Calculated properties

- Li$_{2}$TiF$_{6}$ (lithium hexafluorotitanate) in P4$_{2}$/mnm, neutral F vacancy (V$_{F}$) (site 2 of 2), 36-atom supercell: r²SCAN net μ$_{spin}$ per cell 1 μ_B, highest spin moment of any atom 0.342 μ_B
- O1-cobalt dioxide in P-3m1: r2SCAN+D3(BJ) lattice parameter along the a axis 2.782 Å, length of lattice vector c 4.278 Å, crystallographic density D$_{x}$ 5.267 g cm⁻³, ⟨d$_{NN}$⟩ 1.857 Å, mean layer spacing 4.278 Å; vs measured: a = 2.82, c = 4.238 Å (X-ray powder diffraction)
- HfSTe in P3m1, As atom occupying a S lattice site (As$_{S}$), substitution level 1/9: LDA near-Fermi-level density of states (DOS, window half-width ≈ 0.4 eV) 0.208 states/eV per atom
- KSbSe$_{2}$ in P2/c: PBE minimum nearest-neighbour distance 2.602 Å
- MnPSe3 in C2/m, sheet, 2 layers: rVV10 (remark: not the ground state) net magnetic moment μ 0.98 Bohr magnetons per atom
- Ni-Fe compound NiFe in R-3m, (10-10) facet, film thickness 5.7 Å: PBE near-Fermi-level density of states (DOS, window half-width ≈ 0.2 eV) 1.126 states/eV per atom, spin polarisation in the vicinity of the Fermi level -71.41 %, highest spin moment of any atom 2.852 μ_B
- Hf$_{4}$CN$_{3}$ in Cmmm, Ta atom occupying a Hf lattice site (Ta$_{Hf}$) (next to 2 C and 4 N), substitution level 1/16: PBEsol near-Fermi-level density of states (DOS, window half-width ≈ 0.4 eV) 0.257 states/eV per atom
- MgZnO2 in R-3m, (11-20) surface, 6.0 Å film: PBE (remark: doubtful: it includes the strain energy of another functional's geometry) E$_{surf}$ 1.92 J/m^2
- Mg-Cu-Al compound MgCuAl$_{2}$ in Cmcm, Li atom occupying a Cu lattice site (Li$_{Cu}$), dopant: Li, 12.5%: PBE+D3 near-Fermi-level density of states (DOS, window half-width ≈ 0.4 eV) 0.271 states/eV per atom
- GaAl$_{2}$P$_{2}$As in Imm2: SCAN (remark: doubtful) CBM effective mass 0.34 m0
- Mo$_{2}$AsP in Pmn2$_{1}$: LDA (remark: doubtful: it includes the strain energy of another functional's geometry) heat of formation -0.44 eV per atom
- Cs$_{2}$ZrI$_{6}$ (cesium zirconium iodide) in Fm-3m, Ba atom occupying a Cs lattice site (Ba$_{Cs}$), dopant: Ba, 25%: PBEsol (remark: doubtful: the result may have an error that comes from the set-up or the analysis) ⟨d⟩ from the doped site to its 12 NNs 3.960 Å
- titanium vanadium silicide (TiVSi$_{4}$) in P2$_{1}$/m: PBEsol heat of formation -0.52 eV per atom
- SbNbS4 in P-6m2, I substituting for S (next to 3 Sb), 1 in 16: r2SCAN+D3(BJ)-ATM+SOC near-Fermi-level density of states (DOS, window half-width ≈ 0.4 eV) 0.510 states/eV per atom
- Sb$_{2}$STe$_{2}$ in P3m1, Se atom occupying a S lattice site (Se$_{S}$) (site 2 of 3), substitution level 1/9: PBE+D3(BJ) substitutional energy 0.04 eV
- LiGeSi in R3m, (11-20) facet, film thickness 11.6 Å: PBE work function Φ 4.23 eV
- ZrN (zirconium nitride) in P6$_{3}$/mmc, (10-10) facet, film thickness 8.2 Å: PET-OMAD-S (machine-learned potential) E$_{surf}$ 2.14 J/m^2
- B$_{3}$AlP$_{2}$As$_{2}$ in Cm, (010) facet, film thickness 3.4 Å: HSE06+D3(BJ) conduction band minimum below the vacuum level 3.85 eV
- aluminum gallium arsenide (AlGa$_{2}$As$_{3}$) in Imm2, Fe atom occupying a Ga lattice site (Fe$_{Ga}$), substitution level 1/10: PBE lattice parameter along the a axis 4.054 Å, b 12.16 Å, length of lattice vector c 5.729 Å, ⟨d⟩ from the doped site to its 4 NNs 2.428 Å, relative change in mean atomic volume -0.383 %
- Cd3SSeTe in P3m1, neutral Ar(i), 24-atom simulation cell: HSE06 calculated largest energy gap near the Fermi level 0.843 eV, calculated energy separation between the highest filled and lowest empty states 0.843 eV
- TaSe$_{2}$ (tantalum diselenide), Cl atom occupying a Se lattice site (Cl$_{Se}$) in a sheet, dopant: Cl, 7.14%: PBEsol geometric thickness (center to center of the outermost atoms) 3.364 Å, ⟨d⟩ from the doped site to its 3 NNs 2.545 Å, per-atom area change ΔA/A$_{0}$ -0.758 %
- Au (gold) in I4/mmm, (100) facet, film thickness 5.1 Å: PBE near-Fermi-level density of states (DOS, window half-width ≈ 0.2 eV) 0.295 states/eV per atom
- strontium hafnium zirconium oxide (Sr$_{2}$HfZrO$_{6}$) in I4/m: PBEsol volume per atom 13.6 A^3/atom
- molybdenum tungsten sulfide (MoWS$_{4}$) in P-6m2, neutral Mo vacancy (V$_{Mo}$), 24-atom supercell: PBE (remark: doubtful: the moment doesn't fit the electron count, so bands are partly filled on this k-mesh) net μ$_{spin}$ per cell 1.813 μ_B, highest spin moment of any atom 0.226 μ_B
- tin silicide (SnSi$_{5}$) in P3m1, neutral Sn vacancy (V$_{Sn}$), 24-atom supercell, Sn-rich conditions: LDA (remark: doubtful: it includes the strain energy of another functional's geometry) energy of formation 2.53 eV
- 4H-cadmium iodide, ultrathin sheet, 2-layer: r2SCAN+D3(BJ) conduction band minimum below the vacuum level 3.81 eV
- Ge$_{7}$C in P-43m: MACE-MPA-0 (machine-learned potential) bulk modulus 78 GPa
- Zr$_{4}$C$_{3}$N in R-3m, neutral C vacancy (V$_{C}$) (site 2 of 2), 32-atom supercell: PBE near-Fermi-level density of states (DOS, window half-width ≈ 0.4 eV) 0.239 states/eV per atom
- NaH in Fm-3m: PET-OMAD-S (machine-learned potential) bulk modulus 22 GPa; vs measured: bulk modulus = 19.4 GPa (powder, high-pressure X-ray diffraction)
- H$_{4}$CdZnO$_{4}$ in P2/m, ultrathin sheet, 1-layer: LDA ionization potential (IP) 4.29 eV
- barium niobium titanium oxide (Ba$_{2}$NbTiO$_{6}$) in P4/mmm, neutral interstitial O (O$_{i}$), 30-atom cell, chemical potentials of the pure elements: MACE-MPA-0 (machine-learned potential) energy of formation -0.62 eV
- Ni-In compound Ni$_{2}$In$_{3}$ in P-3m1, (0001) facet, film thickness 5.4 Å: PBE work function Φ 4.27 eV